| crystal | symmetry | functional | result | experimental value |
|---|---|---|---|---|
| orthorhombic Pd-Sn compound Pd3Sn | #59 | DFT (r2SCAN) | volume per atom 16.0 Å³ per atom | Pd3Sn (Pm-3m): volume = 15.71 Å³/atom (diffraction) |
| orthorhombic B4 Ba1 S7 | #31 | DFT (r2SCAN) | 44 component of the elastic stiffness tensor in Voigt notation 44.6 GPa; 55 component of the elastic stiffness tensor in Voigt notation 59.5 GPa; 66 component of the elastic stiffness tensor in Voigt notation 60.8 GPa | - |
| La2H2ICl3 | P3m1 | r²SCAN+rVV10 | formation energy from the elements -2.00 eV atom⁻¹ | - |
| orthorhombic Pd-Cu-Ag compound PdCu2Ag | #65 | DFT (r2SCAN) | shortest Cu–Ag distance 2.64 angstrom; shortest Pd–Cu distance 2.64 angstrom | - |
| cubic Ti-Fe-Co-Ga compound TiFeCoGa | #216 | DFT (r2SCAN) | shortest Fe–Ga distance 2.49 angstrom; shortest Ti–Co distance 2.49 angstrom; shortest Ti–Fe distance 2.49 angstrom | - |
| Cr3NiSb4 | P-3m1 | DFT (r2SCAN) | reflectivity at 450 nm 45 %; reflectivity at 550 nm 50 %; reflectivity at 633 nm 48 %; reflectivity at 650 nm 49 % | - |
| RbPu2Cl5 | I4/mcm | r²SCAN+rVV10 | saturation magnetization 0.66 T; spin polarization at the Fermi level 100 % | - |
| Mg2Ni2RuZn5 | P4/mbm | DFT (r2SCAN) | average Mg Bader charge 1.59 e; average Ni Bader charge -0.90 e; average Ru Bader charge -0.62 e; average Zn Bader charge -0.15 e | - |